DFT results

According to RPBE, Sb$_2$O$_5$ (C2/c) has a lattice constant a of 12.993 Å, a b-axis length of 4.974 Å, a c-axis lattice parameter of 5.566 Å and a ∠(a, c) of 103.49 degrees. When it is measured, a = 12.65, b = 4.78, c = 5.42 Å (powder, X-ray diffraction, on the paper's own axes).
At the r²SCAN+rVV10 level, K$_2$B$_4$O$_7$ (P-1) shows a lattice constant a of 6.471 Å, a b-axis length of 9.486 Å, a c-axis lattice parameter of 10.346 Å, an α of 89.53 degrees, a ∠(a, c) of 77.18 degrees and an interaxial angle gamma of 78.70 degrees.
According to SCAN, InSb$_2$Se$_4$Br (C2/m) has a lattice constant a of 21.079 Å, a b-axis length of 4.021 Å, a c-axis lattice parameter of 12.174 Å and a ∠(a, c) of 118.90 degrees. Measurements on it find a = 20.772, b = 4.002, c = 11.939 Å (293 K, X-ray diffraction, on the paper's own axes).
At the GGA-PBE level, KYbSiS$_4$ (P2$_1$) shows a lattice constant a of 6.488 Å, a b-axis length of 6.641 Å, a c-axis lattice parameter of 8.701 Å and a ∠(a, c) of 107.16 degrees. When it is measured, a = 6.316, b = 6.557, c = 8.571 Å (single crystal, 298 K, single-crystal X-ray diffraction, on the paper's own axes).